Computed values

When TaNbMn (#74) is calculated with r²SCAN+rVV10, the formation energy from the elements is 0.05 eV atom⁻¹.
We ran MACE-MPA-0 (machine-learned potential) on nickel monoboride (#63) (uniaxial [010] strain of -4.5%, laterally clamped) and found that its energy difference ΔE with respect to the unstrained lattice is 28.93 meV/atom and its axial stress under uniaxial loading (tensile positive) is -27.63 GPa.
We ran GGA-PBEsol on Na3Ca3P2Sb (P-62m) and found that its elastic stiffness c13 is 21.62 GPa, its elastic stiffness c33 is 88.09 GPa, its elastic stiffness c44 is 30.72 GPa, its polycrystalline Poisson's ratio ν (Hill average) is 0.210, its polycrystalline longitudinal sound velocity is 5.279 km/s and its shear sound speed (polycrystalline) is 3.197 km/s.
When Ca$_4$Si$_2$Se$_7$S (#6) (ε$_{biax}$ = -0.8% in the (100) plane) is calculated with HSE, the calculated band gap is 3.33 eV.
When wurtzite indium monophosphide (#186) ([11$\bar{2}$0], [0001] shear strain component = +4.5%) is calculated with GGA-PBEsol, the energy difference ΔE with respect to the unstrained lattice is 4.252 meV/atom and the shear stress σ$_s$ is 1.197 GPa.
When α-cobalt metal (#194) (-1% [1$\bar{1}$00] uniaxial strain) is calculated with GGA-PBEsol, the softest optical mode frequency at q = 0 (negative if unstable) is 162.5 1/cm.
We ran PET-MAD-S 1.6 (machine-learned potential) on MgInGaTe$_2$S$_2$ (#1) and found that its mean atomic volume is 28.7 Å^3/atom.
We ran r²SCAN on ordered Zr$_{0.75}$Ti$_{0.25}$S$_2$ (#166) and found that its formation energy from the elements is -1.72 eV atom⁻¹.
We ran r²SCAN on Y2ZnFe3 (R-3m) (remark: doubtful) and found that its mean atomic volume is 17.3 Å^3/atom.
When TaAl2 (Pmmn) is calculated with r²SCAN, the electron-phonon mass enhancement parameter λ is 0.499 and the electron mean free path λ (300 K) is 6.972 nm.
When Ca$_4$PCl$_5$ (#12) (+1% [100] uniaxial strain) is calculated with r²SCAN, the lattice parameter a is 17.67 Å, the b lattice parameter is 4.097 Å, the lattice constant c is 7.980 Å, the density ρ is 2.211 g/cc, the mean nearest-neighbour (NN) spacing is 2.792 Å and the shortest Ca–neighbor distance in the first coordination shell is 2.728 Å.
We ran PET-MAD-S 1.6 (machine-learned potential) on K$_2$PbGeBr$_6$ (#146) (under 3 GPa pressure) (remark: doubtful) and found that its mean atomic volume is 31.4 Å^3/atom.
When Nb$_2$AgC (#166) is calculated with optB88-vdW, the mean atomic volume is 15.3 Å^3/atom.
When In$_2$GaN$_3$ (#164) is calculated with r²SCAN, the calculated direct gap E$_g$,dir is 1.066 eV.
When CsRbLi$_2$S$_2$ (#99) is calculated with r²SCAN, the calculated direct gap E$_g$,dir is 3.371 eV.
We ran optB86b-vdW on MgTaN$_2$ (#141) and found that its electronic DOS in a window of about ±0.2 eV centered on the Fermi energy is 0.216 states/eV per atom.
When LaAg$_3$In$_2$ (#65) is calculated with HISS+SOC, the mean atomic volume is 22.8 Å^3/atom.
We ran r²SCAN+D3(BJ)-ATM on MgY2ZrN4 (I-42m) (on the lattice of MgIn2ZrN4) (remark: without LO-TO splitting) and found that its highest-frequency Γ mode without LO–TO splitting is 729 1/cm.
We ran HSE on NaAg$_2$GaCl$_6$ (#146) and found that its calculated direct gap E$_g$,dir is 3.639 eV.
We ran LDA on In$_3$Ga$_3$Sb$_2$As$_4$ (#8) (remark: doubtful: it includes the strain energy of another functional's geometry) and found that its formation energy from the elements is -0.16 eV atom⁻¹.
When Ba$_6$SnS$_8$ (#225) is calculated with GGA-PBEsol, the harmonic average of the effective mass of holes over crystal directions is 0.778 m_0, the G$_{VRH}$ is 22.72 GPa, the modulus of elasticity (Hill average) is 57.99 GPa, the elastic stiffness c11 is 90.11 GPa and the elastic stiffness c12 is 19.78 GPa.
When LiAgIn$_2$Se$_3$Te (#1) is calculated with r²SCAN, the calculated band gap is 1.23 eV.
We ran GGA-PBEsol on WMo$_2$Pt (#123) and found that its elastic stiffness c13 is 250.7 GPa, its elastic stiffness c33 is 392.5 GPa, its elastic stiffness c44 is 192.9 GPa, its polycrystalline Poisson's ratio ν (Hill average) is 0.311, its polycrystalline longitudinal sound velocity is 5.517 km/s and its shear sound speed (polycrystalline) is 2.891 km/s.
We ran PBEsol+SOC on CuAl$_7$ (#225) (cell parameters taken from AgAl$_7$) (remark: doubtful) and found that its electronic DOS in a window of about ±0.2 eV centered on the Fermi energy is 0.328 states/eV per atom.
We ran r²SCAN on Nb$_6$As$_5$P (#189) and found that its density ρ is 7.686 g/cc, its mean nearest-neighbour (NN) spacing is 2.595 Å, its lattice parameter a is 5.914 Å, its lattice constant c is 6.870 Å and its average distance from the Nb site to its 6 nearest neighbors is 2.615 Å.
When CuS (P63mc) is calculated with r²SCAN, the mean atomic volume is 17.2 Å^3/atom. As measured, CuS (P63/mmc) has a volume of 17.01 Å³/atom (diffraction).
We ran r²SCAN on CaPdN (#123) and found that its formation energy from the elements is -0.63 eV atom⁻¹.
We ran LDA on Zn2Pb3S3Se2 (R-3m) (remark: doubtful: it includes the strain energy of another functional's geometry) and found that its formation energy from the elements is -0.50 eV atom⁻¹.
We ran r²SCAN on Ga$_3$AlBP$_5$ (#160) (-0.75% [11$\bar{2}$0] uniaxial strain) and found that its mean atomic volume is 18.6 Å^3/atom.
When CoNi$_2$Ga (#123) (uniaxial [001] strain of -3%, laterally clamped) is calculated with PBEsol+DMFT, the largest local d moment surviving at long times in the paramagnet is 1.136 μ_B, the highest instantaneous on-site magnetic moment of the d electrons is 1.654 μ_B and the quasiparticle mass enhancement 1/Z is 2.959.
When boron nitride (#42) ([001], [100] shear strain component = +2.25%) is calculated with B3LYP, the calculated band gap is 5.10 eV. Experimentally, unstrained BN (h-BN, P63/mmc) has a band gap of 6.1 eV.
We ran HSE on Ti$_2$MoCu (#225) (remark: doubtful: it includes the strain energy of another functional's geometry) and found that its formation energy from the elements is -0.05 eV atom⁻¹.